Computed values

Q: What does r²SCAN+U give for CeZrF7 (P21)?
A: The average volume per atom is 17.1 Å3/atom.
Experimentally, it has a volume of 16.54 Å³/atom (diffraction).

Q: What does r²SCAN+rVV10 give for RaSe₃ (P4̄2₁m)?
A: The average volume per atom is 29.9 Å3/atom.